First-principles data

| Formula | Space group | Case | Method | Volume per atom [A^3/atom] | lab value |
|---|---|---|---|---|---|
| Lu$_2$Ni$_{14}$As$_3$ | R3m | - | r2SCAN meta-GGA | 12.4 | - |
| GeSiH$_2$Cl$_6$ | Pmn2$_1$ | - | PBE0 | 33.4 | - |
| chromium vanadate | I4$_1$md | - | PBE+U | 10.1 | CrVO4 (Cmcm): volume 11.38 Å³/atom (diffraction) |
| AlVO$_3$ | R3c | - | DFT (PBE) | 9.5 | - |
| MgV2O2(PO4)2 | C2/m | - | r2SCAN+U | 11.7 | - |
| YSc3O6 | C2/c | - | DFT (PBE) | 13.9 | - |
| PbBi$_2$O$_4$Br$_2$ | C2/c | - | r2SCAN+rVV10 | 18.8 | - |
| WOsSi | F-43m | - | r2SCAN+rVV10 | 16.5 | - |
| NdC4SeI | Pm | NSP calculation | r2SCAN+rVV10 | 21.2 | - |
| Tl$_3$PbF$_5$ | P4/nmm | - | r2SCAN+rVV10 | 20.5 | - |
| KAu2H7 | C2 | - | r2SCAN meta-GGA | 16.2 | - |
| TlCoF$_6$ | Fm-3m | - | HSE06 hybrid DFT | 16.7 | - |